Experiment gives MnCr2S4 (Fd-3m) an ordered moment of 4.7 μB (powder, for Mn, 4.2 K, neutron diffraction).
Task: estimate the PBEsol result for MnCr₂S₄ (P1̄).
Answer: highest spin magnetic moment among all atomic sites 3.741 Bohr magnetons

Task: estimate the r2SCAN result for In₃Al₂N₃P₂ (R3m) (remark: without LO-TO splitting).
Answer: highest-frequency Γ mode without LO–TO splitting 724 cm^-1

Q: What does r2SCAN give for Al₃PAs₂ (I4̄m2)?
A: The ΔEf is -0.7 eV atom⁻¹.

Task: estimate the mTASK result for Sr₃BeN₂O (P4/mmm).
Answer: me* 0.62 m_0